Simulation summary

Q: What does DFT (r2SCAN) give for MgHf6N8 in Fm-3m?
A: The minimum plasma frequency over polarization directions is 5.32 eV, the ratio of the second-largest to the largest principal plasma energy is 1, the flat-surface solar absorptance is 48 %, the visible light transmission (VLT) at 10 nm film thickness is 90 %, the −Re(ε)/Im(ε) at a wavelength of 633 nm is 0.00 and the reflectance R at λ = 633 nm is 3 %.

Task: estimate the DFT (r2SCAN) result for LiC6 in R-3m, No. 166.
Answer: phonon-limited resistivity at 300 K along the most conductive direction (r2SCAN) 2.70 uOhm cm, resistivity ratio of the least conductive to the most conductive direction at the r2SCAN level 7.96, Ziman resistivity ρe-ph at T = 77 K (r²SCAN) 0.26 uOhm cm, temperature coefficient of the phonon-limited resistivity at 300 K in r2SCAN 0.634 % per K, Drude momentum relaxation time at T = 300 K calculated with r²SCAN 36.1 fs and intraband plasma energy at the r2SCAN level 5.96 eV
Experiment gives LiC6 (P6/mmm) a plasma energy of 5.5 eV (in the basal plane, optical reflectance).

Task: estimate the hybrid DFT (HSE06) result for InCs2PO4 in P2_13, No. 198.
Answer: ΔHf -1.93 eV per atom

Task: estimate the hybrid DFT (HSE06) result for K2US4 in I4/mmm.
Answer: computed electronic band gap 1.32 eV

Task: estimate the r²SCAN, quasi-harmonic to first order result for calcite-type AlBO3 in R-3c, No. 167.
Answer: r2SCAN-calculated average linear thermal expansivity at T = 300 K 5.3 ppm/°C, r²SCAN mean coefficient of linear thermal expansion (CLTE) between 300 and 1000 K 7.2 ppm/°C, r2SCAN-calculated mean Grüneisen constant at 300 K 1.17 and constant-volume thermal pressure coefficient at 300 K from the r2SCAN functional 3.39 MPa/K

Task: estimate the DFT (r2SCAN) result for AlAuCd2S4 in I-42m, No. 121.
Answer: average volume per atom 23.0 Å^3/atom

Q: What does DD-r²SCANH give for Al2MgS4 in I-4, No. 82?
A: The computed electronic band gap is 5.32 eV.
Experiment gives Al2MgS4 (Pnma) a band gap of 4.14 eV (single crystal, 300 K, optical energy gap).

Task: estimate the r²SCAN+rVV10 result for Cs4OF2 in Cmmm, No. 65.
Answer: ΔHf -2.18 eV per atom

Q: What does r²SCAN+U give for inverse trirutile Cr2WO6 in P42/mnm?
A: The ΔHf is -2.32 eV per atom.

Q: What does r²SCAN+rVV10 give for SiSe4 in I-42d, No. 122?
A: The average volume per atom is 26.4 Å^3/atom.

Q: What does r²SCAN+U give for VCuO2 in C2/m, No. 12?
A: The shear modulus G is 50.7 GPa and the Young's modulus of elasticity is 138 GPa.

Q: What does the bands' velocities (r²SCAN, with PBEsol's spin-orbit correction) give for Sc5As2Te4 in P2/m (spin-orbit: if heavy)?
A: The unscreened plasma frequency (r2SCAN, spin-orbit corrected where applicable) is 2.23 eV.

Q: What does hybrid DFT (HSE06) give for NbAgN2 in R-3m, No. 166?
A: The computed direct band gap is 1.75 eV.

Task: estimate the DFT (r2SCAN) result for CuZrHf in I4mm, No. 107 (wavelength: 633, thickness: 10).
Answer: minimum plasma frequency over polarization directions 3.06 eV, ratio of the second-largest to the largest principal plasma energy 1, reflectance R at λ = 633 nm 54 %, −Re(ε)/Im(ε) at a wavelength of 633 nm 0.00, L* colour parameter 78 and color coordinate a* 3

Task: estimate the r²SCAN+rVV10 result for ZnIn2Mo3N6 in R3m.
Answer: calculated density 7.69 g/cm³, energy relative to competing phases 74 meV per atom, E_coh per atom 4.85 eV per atom and electronic density of states at the Fermi level N(EF) 0.38 per eV per atom

Q: What does r²SCAN+D4 give for Ge2SeS in P21/m?
A: The shear modulus G is 20 GPa and the Young's modulus of elasticity is 49 GPa.